Simulation summary

At the r2SCAN level, niobium gallium silicide (Nb3GaSi) [#65] shows a net spin moment of 0.0 μB per atom.
At the r²SCAN+rVV10 level, In2SiTe [I-42d] shows a net spin moment of 0.0 μB per atom.
According to r2SCAN, hafnium zirconium nitride (Hf3ZrN4) [#194] has a net spin moment of 0.0 μB per atom.
At the r2SCAN level, the Ni-Rh-Al compound NiRhAl2 [#123] shows a net spin moment of 0.0 μB per atom.
At the r2SCAN level, the Nb-Mo compound NbMo5 [#65] shows a net spin moment of 0.0 μB per atom.
At the r2SCAN level, ZrNi4As2 [P42/mnm] (remark: the magnetic order is undecided) shows a net spin moment of 0.1 μB per atom.
According to r²SCAN+rVV10, barium mercury sulfide (BaHgS2) [#26] has a net spin moment of 0.0 μB per atom.
According to r²SCAN+rVV10, sodium silver manganese telluride (NaAgMnTe2) [#156] has a net spin moment of 0.0 μB per atom.
At the r2SCAN level, CdIn2GeN4 [I-42m] shows a net spin moment of 0.0 μB per atom.
According to r2SCAN, radium cobalt nickel silicide (Ra2CoNi4Si4) [#12] (remark: the magnetic order is undecided) has a net spin moment of 0.0 μB per atom.
According to r²SCAN+rVV10, Ga4SnSb2Se [#82] has a net spin moment of 0.0 μB per atom.
At the r²SCAN+rVV10 level, ZnAu2(CN)4 [C2/c] shows a net spin moment of 0.0 μB per atom.
At the r²SCAN+rVV10 level, CaGa2Se2S2 [#166] shows a net spin moment of 0.0 μB per atom.
Measurements on VBO3 (R-3c) find a saturation moment per atom of 0.362 μB (single crystal, static magnetisation). At the r2SCAN level, calcite-type VBO3 [#167] shows a net spin moment of 0.4 μB per atom.
According to r2SCAN, sodium titanium oxide (Na2Ti2O5) [#12] has a net spin moment of 0.0 μB per atom.
At the r2SCAN level, the Ti-Ta-Ru compound TiTaRu2 [#225] shows a net spin moment of 0.0 μB per atom.